{"formula": "InGaBP3", "sg": "No. 156", "case": "biaxially strained by -1% in the (0001) plane", "xc": "HSE06", "computed band gap Eg [eV]": 1.0}
{"formula": "gray As", "case": "uniaxial [11-20] strain of -2%", "xc": "GAM", "computed band gap Eg [eV]": 0.0, "lab value": "unstrained As (grey amorphous): band gap 1.2 eV (300 K)"}
{"formula": "Hf4NbMoC6", "sg": "No. 12", "xc": "HISS", "computed band gap Eg [eV]": 0.0}
{"formula": "Na3Ir3SeS5", "sg": "Cm", "xc": "r2SCAN+SOC", "computed band gap Eg [eV]": 1.3}
{"formula": "Ga2TaAsO8", "sg": "No. 65", "case": "biaxially strained by -2.4% in the (010) plane", "xc": "LDA", "computed band gap Eg [eV]": 1.3}
{"formula": "IrRhPt4Al4", "sg": "No. 12", "xc": "HSE06", "computed band gap Eg [eV]": 0.0}
{"formula": "MgBePH", "sg": "No. 156", "xc": "TASK", "computed band gap Eg [eV]": 1.1}
{"formula": "ordered Cd0.5Hg0.25Zn0.25Se", "sg": "No. 8", "xc": "PBEsol", "remark": "doubtful: the gap is so narrow that the bands may be crossed or inverted", "computed band gap Eg [eV]": 0.1}
{"formula": "Pb2Sn2HgTe5", "sg": "No. 8", "xc": "LAK", "computed band gap Eg [eV]": 0.4}
{"formula": "Heusler TiRu2Ga", "sg": "No. 225", "xc": "HSE06", "computed band gap Eg [eV]": 0.0}
{"formula": "B2 MgAg", "sg": "Pm-3m", "xc": "HSE06", "computed band gap Eg [eV]": 0.0, "lab value": "band gap 0 eV (metallic, no gap)"}
{"formula": "Co2IrSi3", "sg": "No. 123", "xc": "LDA (VWN)", "computed band gap Eg [eV]": 0.0}
{"formula": "CuGaTeSe", "sg": "No. 9", "xc": "r2SCANh", "computed band gap Eg [eV]": 1.2, "lab value": "CuGaTeSe (I-42d): band gap 1.4 eV (film, optical transmittance and reflectance)"}
{"formula": "TlAuI2", "sg": "No. 12", "case": "uniaxial [001] strain of +1%, laterally clamped", "xc": "LDA", "computed band gap Eg [eV]": 1.6}
{"formula": "BaAlGaSn2", "sg": "No. 119", "xc": "LDA", "computed band gap Eg [eV]": 0.0}
{"formula": "ordered HfS0.25Se1.25Te0.5", "sg": "No. 6", "xc": "r2SCAN+SOC", "computed band gap Eg [eV]": 0.0}
{"formula": "CoAuAg2", "sg": "No. 160", "xc": "HSEsol", "computed band gap Eg [eV]": 0.0}
{"formula": "NiCu2Sn2", "sg": "No. 187", "case": "in the unit cell of PdCu2Sn2", "xc": "AM05", "computed band gap Eg [eV]": 0.0}
{"formula": "Ti2CGe MAX phase", "sg": "No. 194", "case": "biaxially strained by +1% in the (10-10) plane", "xc": "HSE03", "computed band gap Eg [eV]": 0.0, "lab value": "unstrained Ti2CGe (P63/mmc): band gap 0 eV (a metal, no gap)"}
{"formula": "HfSn3S6Se2", "sg": "No. 12", "xc": "B3PW91", "computed band gap Eg [eV]": 1.6}
{"formula": "Mg2LaBiO6", "sg": "R-3", "xc": "HISS", "computed band gap Eg [eV]": 4.7}
{"formula": "Zr2TiMoN4", "sg": "No. 139", "xc": "r2SCAN", "computed band gap Eg [eV]": 0.0}
{"formula": "ordered In0.5Ga0.25Al0.25N", "sg": "No. 111", "case": "biaxially strained by -1% in the (001) plane", "xc": "MS-B86bl", "computed band gap Eg [eV]": 0.8}
{"formula": "LiZrCu4", "sg": "No. 216", "case": "shear strain of +1.5% between the [110] and [001] directions", "xc": "PBEsol", "computed band gap Eg [eV]": 0.0}
{"formula": "TeS2", "sg": "C2", "case": "+6.75% shear strain between [001] and [010]", "xc": "M05-2X", "computed band gap Eg [eV]": 4.3}
{"formula": "Mg4S3O5", "sg": "No. 146", "xc": "r2SCAN", "computed band gap Eg [eV]": 2.6}
{"formula": "Cd4SeSPo2", "sg": "I-4", "xc": "HSE06", "computed band gap Eg [eV]": 0.7}
{"formula": "ordered BeZnTe1.5S0.5", "sg": "No. 6", "xc": "HSE06", "computed band gap Eg [eV]": 1.9}
{"formula": "SnReS2Se2", "sg": "No. 187", "xc": "LDA", "computed band gap Eg [eV]": 0.0}
{"formula": "ordered W1.5Mo1.5AlC2", "sg": "No. 164", "xc": "HSE06", "computed band gap Eg [eV]": 0.0}
{"formula": "W2IrRu", "sg": "P4/mmm", "xc": "HSEsol", "computed band gap Eg [eV]": 0.0}
{"formula": "Ca2Zn3O5", "sg": "No. 160", "xc": "mBJ", "computed band gap Eg [eV]": 3.3}